WS2, sheet by DFT-PBE => electron affinity 3.91 eV
ilmenite-type magnesium metatitanate by DFT-PBEsol => volume 10.2 Å³ per atom [measured: volume = 10.25 Å³/atom (diffraction)]